How well do first-principles methods describe perovskite CdTiO3 (Pnma)?

Shear modulus
- experiment: 98 GPa (perovskite, isotropic aggregate value)
- calculated, HSE: 101.1 GPa
- calculated, r2SCAN+U: 98 GPa
- calculated, GGA-PBEsol: 91.28 GPa
- calculated, r²SCAN: 98 GPa
- calculated, MACE-MPA-0+D3(BJ) (machine-learned potential): 87.09 GPa

Bulk modulus
- experiment: 212 GPa (perovskite, adiabatic aggregate value)
- calculated, r2SCAN+U: 210 GPa
- calculated, r²SCAN: 211 GPa
- calculated, MACE-MPA-0+D3(BJ) (machine-learned potential): 195.8 GPa
- calculated, GGA-PBEsol: 206 GPa
- calculated, HSE: 214.6 GPa

Density
- experiment: 6.33 g/cm³ (perovskite type, X-ray cell volume)
- experiment: 6.5 g/cm³ (orthorhombic, 298 K)
- experiment: 6.32 g/cm³ (perovskite)
- calculated, GGA-PBEsol: 6.344 g/cm³
- calculated, HSE: 6.35 g/cm³
- calculated, r2SCAN+U: 6.28 g/cm³
- calculated, HSE06+D3: 6.49 g/cm³
- calculated, r2SCANh: 6.35 g/cm³
- calculated, r²SCAN: 6.255 g/cm³

Transverse speed of sound
- experiment: 3.94 km/s (perovskite structure, polycrystal, bulk density 6.11 g/cm3)
- calculated, GGA-PBEsol: 3.788 km/s
- calculated, HSE: 3.991 km/s
- calculated, r²SCAN: 3.95 km/s
- calculated, MACE-MPA-0+D3(BJ) (machine-learned potential): 3.743 km/s

Longitudinal speed of sound
- experiment: 7.36 km/s (perovskite structure, polycrystal, bulk density 6.11 g/cm3)
- calculated, r²SCAN: 7.37 km/s
- calculated, GGA-PBEsol: 7.178 km/s
- calculated, HSE: 7.42 km/s
- calculated, MACE-MPA-0+D3(BJ) (machine-learned potential): 7.084 km/s

Band gap
- experiment: 2.8 eV (powder, diffuse reflectance)
- calculated, GGA-PBEsol: 2.19 eV
- calculated, M08-SO: 7.02 eV
- calculated, HSE06+D3: 3.81 eV
- calculated, r²SCAN: 2.61 eV
- calculated, PBE0: 4.40 eV
- calculated, optB88-vdW: 2.22 eV
- calculated, evGW@r2SCAN: 4.03 eV
- calculated, GW (G0W0@HSE06): 3.83 eV
- calculated, DD-RSH-CAM: 4.69 eV
- calculated, PBEsol+U: 2.58 eV
- calculated, PBE+U: 2.49 eV
- calculated, DFT-LDA: 2.14 eV
- calculated, GW (G0W0@PBE): 3.67 eV
- calculated, mBJ: 3.11 eV